Calculated properties

Within DFT-r2SCAN, Ge2Te5 (C2/m) (in the unit cell of Sn2Te5) is found to have a calculated band gap of 0.75 eV.

Within DFT-PBEsol, Ir2PtNi (I-4m2) is found to have a density of states within about 0.2 eV of the Fermi level of 1.148 states/eV per atom, a mean Fermi velocity of 3.458 10⁵ m/s, a shear modulus (Hill average) of 155.5 GPa, a Young's modulus (Hill average) of 402.5 GPa, an elastic constant C11 of 473.1 GPa and an elastic constant C12 of 264.0 GPa.

Within SevenNet-0 (machine-learned potential), La2InNiB2N2 (P-4m2) is found to have a shear modulus (Hill average) of 47.19 GPa, a Young's modulus (Hill average) of 127.6 GPa, an elastic constant C11 of 192.1 GPa, an elastic constant C12 of 126.3 GPa, an elastic constant C13 of 103.4 GPa and an elastic constant C33 of 244.6 GPa.

Within mBEEF, AlIrF6 (R-3) is found to have a formation energy of -2.55 eV/atom.

Y2Tl2SSe3 (P3m1) was studied in DFT-PBEsol, where its lowest optical phonon at the zone centre (negative if imaginary) equals 34.94 cm⁻¹, its mean electronic relative permittivity equals 8.400, its long-wavelength refractive index (mean over directions) equals 2.898 and its birefringence (extraordinary less ordinary index) equals 0.149.

Within DFT-PBEsol, Ga3NPAs (P3m1) is found to have a resistivity times mean free path, ρλ (in the basal plane) of 80.39 10⁻¹⁶ Ω m², a Poisson's ratio (Hill average) of 0.287, a Vickers hardness (empirical estimate) of 6.801 GPa, a longitudinal speed of sound in a polycrystal of 5.442 km/s, a transverse speed of sound in a polycrystal of 2.973 km/s and an elastic Debye temperature of 377.6 K.

Mo2SnN (R3m) was studied in DFT-HSE06, where its density of states within about 0.2 eV of the Fermi level equals 0.563 states/eV per atom and its mean Fermi velocity equals 3.854 10⁵ m/s.

Within DFT-HSE06, CsKPdGe2 (P-6m2) is found to have a calculated smallest direct gap of 0.893 eV.

InGaSb2 (P4/nmm) was studied in DFT-HSE06, where its calculated band gap equals 0.00 eV. In the lab, Ga0.5In0.5Sb (alloy, F-43m) shows a band gap of 0.43 eV.

Within DFT-r2SCAN, Al2Te5 (I4/m) is found to have a calculated smallest direct gap of 1.755 eV.

NbPtCu (P-6m2) was studied in r2SCAN+SOC, where its formation energy equals -0.43 eV/atom.

Within MACE-MPA-0 (machine-learned potential), SrCaAu2Ga2 (P-3m1) is found to have a volume of 24.0 Å³/atom.

Within r2SCAN+SOC, SnBi4S7 (P-3m1) (remark: doubtful: it includes the strain energy of another functional's geometry) is found to have a formation energy of -0.31 eV/atom.

Sr2CaGaN3 (P4/mmm) (+5.4% shear strain between [110] and [001]) was studied in r2SCAN0, where its calculated smallest direct gap equals 1.258 eV, its energy relative to the unstrained cell equals 4.984 meV/atom and its shear stress equals 1.624 GPa.

Within DFT-PBEsol, Ag2CO3 (silver carbonate) (P21/m) (remark: without LO-TO splitting) is found to have a highest zone-center phonon frequency of 1500 cm-1.

Within DFT-PBEsol, Ga2AlBSb4 (P-42m) (remark: without LO-TO splitting) is found to have a highest zone-center phonon frequency of 481 cm-1.

Within PET-OMAD-S (machine-learned potential), CsKS (R-3m) is found to have a lowest optical phonon at the zone centre (negative if imaginary) of 46.42 cm⁻¹.

SrCa2Ga (P4/mmm) was studied in HSE12s (remark: without LO-TO splitting), where its highest zone-center phonon frequency equals 165 cm-1.

Within rev-vdW-DF2, ZrTiPd (P4/nmm) is found to have a volume of 17.8 Å³/atom.

In2PbCl2Br2 (C2/m) was studied in DFT (LDA) (remark: doubtful: it relaxed to a cell whose proportions differ from the given one's by over 8%), where its volume equals 29.9 Å³/atom.

Ba2In3Ge (R-3m) was studied in DFT-PBEsol, where its calculated band gap equals 0.00 eV.

Cu2SnS3 (dicopper tin trisulfide) (Imm2) (+1% (001) biaxial strain) was studied in HISS, where its volume equals 20.3 Å³/atom. Measurements on unstrained Cu2SnS3 (Cc) find a volume of 20.11 Å³/atom (diffraction).

Within DFT-HSE06, MgCuAl (Imma) is found to have a bulk modulus of 82 GPa.

Within DFT-r2SCAN, Nb7Ir (I4/mmm) is found to have a density of 10.08 g/cm³, a mean distance to the nearest neighbour of 2.814 Å, a lattice constant a of 4.606 Å, a lattice constant c of 13.09 Å and a mean distance from the Nb site to its 8 nearest neighbours of 2.827 Å.

Within DFT-PBEsol, La2PtAl3 (R-3m) (at 0.5 GPa) is found to have a lowest optical phonon at the zone centre (negative if imaginary) of 83.58 cm⁻¹.

Within MS1, ReGe (P213) (in the unit cell of ReSi) is found to have a density of states within about 0.2 eV of the Fermi level of 0.632 states/eV per atom.

Within DFT-r2SCAN, Sc2YN3 (Pmmn) is found to have a bulk modulus of 194 GPa.

LaPtSb (P63mc) was studied in MACE-MPA-0 (machine-learned potential), where its bulk modulus equals 84 GPa.

Within DFT-PBEsol, CoPtGe (F-43m) is found to have a formation energy of -0.20 eV/atom.

Within DFT-r2SCAN, SrAgPtSi2 (I-4m2) is found to have a phonon-limited resistivity at 300 K of 23.0 μΩ cm.

Within r2SCAN+SOC, BaHfN2 (P4/nmm) is found to have a volume of 17.9 Å³/atom.

ZrAuF6 (P-1) was studied in rVV10, where its volume equals 15.5 Å³/atom.